DFT (PBE) run on GeSi3O8 in Cmmm, -0.8% biaxial strain in the (001) plane finished: computed bandgap = 4.04 eV
HSE06@PBE run on BF2NaO3Zn2 in #155, at a pressure of 5 GPa finished: computed bandgap = 4.99 eV
Tersoff (force field) run on C5Si in P3m1, -1.5% biaxial strain in the (0001) plane finished: volume per atom = 8.2 Å3/atom
DFT (PBEsol) run on Mn in #229 finished: volume per atom = 10.4 Å3/atom [experiment: Mn (I-43m): volume = 12.21 Å³/atom (298 K, diffraction)]
GLLB-SC run on GeO in #36, at a pressure of 1 GPa finished: computed smallest direct gap = 3.473 eV
r2SCAN+D3(BJ)-ATM run on In5AlP4As2 in Cm finished: formation energy = -0.42 eV per atom
PBE+U run on CsK7Fe2O6 in C2/m finished: net spin moment = 0.50 μ_B/atom
DFT (PBEsol) run on ordered Cd0.5Hg0.5Te in #156 finished: bulk modulus B0 = 41 GPa